First-principles data

r2SCAN gives Hf$_{2}$(CN$_{2}$)N$_{2}$ (space group P-3m1) (remark: no self-trapped carrier was found) a self-trapped hole (STH) binding energy of 0.00 eV.

r2SCAN+rVV10 predicts that As$_{2}$Te$_{3}$ (space group P2$_{1}$/c) has a modulus of rigidity of 13 GPa and a Young's modulus E of 31 GPa.

HSE06 gives CuHg2GaSe4 (space group I-42m) a calculated E$_{g}$ (direct) of 0.45 eV and a calculated E$_{g}$ (with SOC) of 0.35 eV.

r2SCAN predicts that a neutral N-site vacancy (VN) in Hf$_{2}$Zr$_{3}$N$_{4}$ (space group P-3m1) (N-rich) has a defect formation energy of 3.47 eV.

r2SCAN gives Ta$_{12}$Al$_{8}$C$_{3}$P (space group R32) (no spin) a heat of formation of -0.50 eV per atom.

r2SCAN gives the (11-20) surface of HfRe2 (space group P63/mmc) a surface energy per unit area of 3.11 J/m2.

r2SCAN+U predicts that B-site ordered inverse spinel NiFe$_{2}$O$_{4}$ (space group P4$_{1}$22) has a D$_{calc}$ of 5.34 g/cm3. In the lab, NiFe2O4 (spinel, Fd-3m) shows a density of 5.37 g/cm³ (X-ray density).

GW (G0W0 from HSE06) predicts that Sb$_{3}$AsSe$_{6}$ (space group P2$_{1}$/m) (start: HSE06) has a calculated electronic band gap of 0.46 eV.

HSE06 gives MgTe (space group Fm-3m) a calculated E$_{g}$ (direct) of 3.10 eV and a calculated E$_{g}$ (with SOC) of 0.78 eV. Experiment gives MgTe (F-43m) a band gap of 3.6 eV. Experiment gives MgTe (zincblende, F-43m) a band gap of 3.4 eV (direct, low temperature).

r2SCAN gives Ca$_{7}$Mg$_{4}$VO$_{12}$(20-21) surface (space group P3m1) (remark: may be polar) a surface energy per unit area of 1.27 J/m2.

the study of doping limits (r2SCAN, against HSE06's band edges) gives Sm$_{3}$InS$_{6}$ (space group Pnnm) an n-type doping limit below the conduction band minimum of -0.44 eV and a lowest Fermi level attainable by p-type doping, referenced to the VBM of 0.21 eV.

r2SCAN predicts that CaBeSi$_{2}$N$_{4}$ (space group I-4) has a heat of formation of -1.15 eV per atom.

r2SCANh gives Zn$_{32}$O$_{16}$TeSe$_{15}$ (space group I-4) a heat of formation of -1.16 eV per atom.

r2SCAN+rVV10 predicts that MoTeSe(0001) surface (space group P-3m1) has a surface energy per unit area of 0.19 J/m2.

the study of doping limits (r2SCAN+rVV10, against HSE06's band edges) gives HgCd$_{2}$S$_{3}$ (space group Cc) an n-type doping limit below the conduction band minimum of -0.50 eV and a lowest Fermi level attainable by p-type doping, referenced to the VBM of 0.18 eV.

r2SCANh predicts that Zn$_{2}$SiO$_{4}$ (space group Pbca) has a calculated electronic band gap of 4.34 eV. As measured, Zn2SiO4 (willemite, R-3) has a band gap of 5.4 eV.

r2SCAN predicts that Sc$_{6}$As$_{5}$S (space group C2/m) has a particle elongation (Gibbs–Wulff construction) of 1, a flatness of the Wulff construction of 1, an area-averaged γ of the equilibrium crystal shape (ECS) of 0.71 J/m2, a 5 nm particle formation energy of -1.574 eV per atom and a sphericity of the Wulff shape of 0.81.

r2SCAN+U, scaled to measurement predicts that TlCaCl$_{3}$ (space group Cmcm) has a r²SCAN+U emission energy E$_{em}$ of Mn²⁺ of 2.09 eV.

r2SCAN gives K$_{16}$Na$_{16}$SnO$_{3}$(TeO$_{3}$)$_{15}$ (space group P3) a net magnetization of 0.00 μ_B/atom.

r2SCAN predicts that Sr$_{2}$TmTaO$_{6}$(001) surface (space group P2$_{1}$/c) has a surface energy per unit area of 1.25 J/m2.

vdW-DF-cx gives Sn2O3 (space group R-3) a calculated electronic band gap of 2.46 eV.

r2SCAN predicts that Sc$_{4}$Te$_{4}$Se(001) surface (space group I4/m) has a surface energy per unit area of 0.34 J/m2.

r2SCAN gives spinel Co$_{3}$Se$_{4}$(111) surface a work function of 5.39 eV.

HSE06 gives Na$_{3}$CrF$_{6}$ (space group P2$_{1}$/c) a calculated E$_{g}$ (direct) of 6.02 eV.